Ta$_{2}$Si [I4/mcm, #140], under an applied pressure of 8 GPa by WC -> calculated band gap 0.00 eV; vs experimental value: Ta2Si (I4/mcm) at ambient pressure: band gap 0 eV (metallic, no gap)
chalcopyrite CuInSe$_{2}$ [I$\bar{4}$2d, #122] by AM05 -> calculated band gap 0.00 eV; vs experimental value: band gap 1.04 eV (chalcopyrite)
C [Fd-3m], at 9 GPa by GW (G₀W₀@PBE) -> calculated band gap 5.61 eV; vs experimental value: C (diamond, Fd-3m) at ambient pressure: band gap 5.47 eV (300 K)
InAlSi [F$\bar{4}$3m, #216] by DFT-r2SCAN -> calculated band gap 0.00 eV
zinc-blende AlP [F$\bar{4}$3m, #216] by GW (G₀W₀@PBE) -> calculated band gap 2.31 eV; vs experimental value: band gap 2.45 eV (300 K, indirect absorption edge)
LiSnP [P4/nmm, #129] by DFT-HSE06 -> calculated band gap 0.00 eV
CdTe, ε$_{biax}$ = +2.4% in the (001) plane by GW (G₀W₀@PBE) -> calculated band gap 1.24 eV; vs experimental value: unstrained CdTe (F-43m): band gap 1.44 eV
cristobalite-type BPO$_{4}$, ε$_{biax}$ = +1.5% in the (100) plane by DFT-PBEsol -> calculated band gap 7.18 eV
TaRuRhCu [P4mm, #99], fixed TaRuRhAl cell by DFT-r2SCAN -> calculated band gap 0.00 eV
ordered AlAs$_{0.75}$Sb$_{0.25}$ [P3m1, #156] by DFT (LDA) -> calculated band gap 0.47 eV
LiCdAs [F$\bar{4}$3m, #216], fixed LiZnAs cell by DFT-HSE06 -> calculated band gap 1.44 eV
ordered Ga$_{0.5}$In$_{0.5}$Sb [C222, #21] by DFT (LDA) -> calculated band gap 0.00 eV; vs experimental value: Ga0.5In0.5Sb (alloy, F-43m): band gap 0.34 eV
Heusler LuCu$_{2}$In [Fm$\bar{3}$m, #225] by DFT-PBEsol -> calculated band gap 0.00 eV
Zr$_{4}$CN$_{3}$ [Pm$\bar{3}$m, #221], fixed Ti$_{4}$CN$_{3}$ cell by DFT-PBEsol -> calculated band gap 0.00 eV
HfBe$_{7}$ [P$\bar{6}$m2, #187] by DFT-PBE -> calculated band gap 0.00 eV
LiO$_{3}$Br [R3m, #160] by DFT-HSE06 -> calculated band gap 5.34 eV
β-cristobalite SiO$_{2}$ [I$\bar{4}$2d, #122] by PBE0@PBE -> calculated band gap 8.39 eV; vs experimental value: SiO2 (phase not stated): band gap 9.0 eV (indirect)
marcasite-type FeSe$_{2}$ by GW (G₀W₀@PBE) -> calculated band gap 0.69 eV; vs experimental value: band gap 0.9 eV
TaSiC$_{2}$ [P3m1, #156] by LAK -> calculated band gap 0.00 eV
Mg2Si [Fm-3m] by GW (G₀W₀@PBE) -> calculated band gap 0.54 eV; vs experimental value: band gap 0.77 eV (extrapolated to 0 K)
B1 CaSe, ε_[001] = +0.75%, uniaxial by GW (G₀W₀@PBE) -> calculated band gap 3.60 eV; vs experimental value: unstrained CaSe (Fm-3m): band gap 3.85 eV
rock-salt SrSe, under an applied pressure of 6 GPa by GLLB-SC -> calculated band gap 3.80 eV; vs experimental value: SrSe (NaCl type, Fm-3m) at ambient pressure: optical gap 3.73 eV (300 K, absorption edge)
beta-brass (CuZn) [Pm-3m], +2% biaxial strain in the (111) plane, other dimensions held by DFT-PBE -> calculated band gap 0.00 eV; vs experimental value: unstrained CuZn (Pm-3m): band gap 0 eV (metallic, no gap)
ordered Sr$_{0.75}$Ca$_{0.25}$Te [Pm$\bar{3}$m, #221] by DFT-PBEsol -> calculated band gap 1.48 eV
InAlO3 [R3m], +2.4% biaxial strain in the (0001) plane, other dimensions held by PW91 -> calculated band gap 1.53 eV
fluorite-type SrCl$_{2}$, ε$_{biax}$ = +3% in the (001) plane by GW (G₀W₀@LDA) -> calculated band gap 7.36 eV; vs experimental value: unstrained SrCl2 (Fm-3m): band gap 7.5 eV
Ta$_{2}$MoB$_{6}$ [R$\bar{3}$m, #166] by DFT-PBE -> calculated band gap 0.00 eV
cubic Rb$_{3}$Sb [Fm$\bar{3}$m, #225] by DFT-r2SCAN -> calculated band gap 1.04 eV; vs experimental value: band gap 1.0 eV (cubic, Li3Bi type, p-type)
TaGaN$_{2}$ [P3m1, #156] by HSE06+D3(BJ)-ATM -> calculated band gap 0.00 eV
CdZn$_{2}$S$_{3}$ [I$\bar{4}$m2, #119] by DFT-PBEsol -> calculated band gap 1.56 eV
ordered In$_{0.25}$Al$_{0.75}$Sb [P$\bar{4}$3m, #215] by DFT-PBE -> calculated band gap 0.82 eV
ordered Sn$_{0.5}$Ge$_{0.5}$O$_{2}$ [I$\bar{4}$m2, #119], biaxially strained by -4.5% in the (100) plane, cell otherwise fixed by PW91 -> calculated band gap 2.13 eV